Simulation summary

V4O7 (space group P-1) | PBE0 | unit-cell edge length a: 5.524 Å | b: 6.833 Å | c-axis lattice parameter: 6.959 Å | lattice angle α: 63.46 ° | β angle: 71.36 ° | γ: 76.33 °; vs measured: a = 5.504 Å (four-circle X-ray diffraction, on the paper's own axes)